Computed values

crystal, symmetry, case, functional, remark, result, measured
cubic VFeSb, -, at the lattice parameters of NbFeSb, r2SCAN, doubtful, B_0 60 GPa, -
K₂CO₃, P6₃/mmc, -, PBEsol, -, computed minimum direct band gap 3.391 eV, -
face-centered cubic Pt, -, -, PBEsol, -, V/N 15.0 A^3/atom, volume = 15.08 Å³/atom (diffraction)
Li₂Sn₂C₃, R3m, (0001) in-plane biaxial strain of -0.8%, PBEsol, -, unit cell dimension a 3.465 Å; c-axis length 27.68 Å; mass density 4.975 g cm⁻³; mean nearest-neighbour distance 2.157 Å; shortest Li–neighbor distance in the first coordination shell 2.155 Å; largest Li–ligand distance in the first coordination shell 2.426 Å, -
CdSnO₃, Pnma, -, PBEsol, -, mass density 7.676 g cm⁻³; mean nearest-neighbour distance 2.102 Å; unit cell dimension a 5.587 Å; unit cell dimension b 7.903 Å; c-axis length 5.469 Å; smallest separation between any tin atom and another atom 2.057 Å, "density = 7.615 g/cm³ (perovskite type, X-ray cell volume), a = 5.575, b = 7.871, c = 5.459 Å (powder, on the paper's own axes)"
Ge₃Si₃N₈, R-3m, -2.4% strain applied along the [0001] axis, PBEsol, -, unit cell dimension a 5.651 Å; c-axis length 13.54 Å; mass density 5.509 g cm⁻³; mean nearest-neighbour distance 1.872 Å; shortest Ge–neighbor distance in the first coordination shell 1.859 Å; largest Ge–ligand distance in the first coordination shell 1.948 Å, -
Ni₂AuIn₃, Cmmm, +1% strain applied along the [010] axis, PBE, -, computed electronic band gap 0.00 eV, -
Mg₂CdWO₆, Imm2, -, PBEsol, -, formation enthalpy -2.02 eV/atom, -
B20 NiSi, P213, +1.6% biaxial strain in the (001) plane, PET-MAD-S 1.6 (machine-learned potential), -, strain energy E_s 1.119 meV/atom; avg. in-plane stress (+ = tension) 1.091 GPa, -
Mo₂TiNbN₄, Pmmm, -, LAK, -, mean density of states in a window of roughly ±0.2 eV centred on E_F 0.553 states/eV per atom, -
MnCoNiGe, F-43m, -, PET-OMat-S (machine-learned potential), -, elastic constant C11 151.7 GPa; elastic constant C12 168.3 GPa; elastic constant C44 101.8 GPa, -
Ga4Sb3As, R3m, -, PBEsol, -, V/N 27.1 A^3/atom, -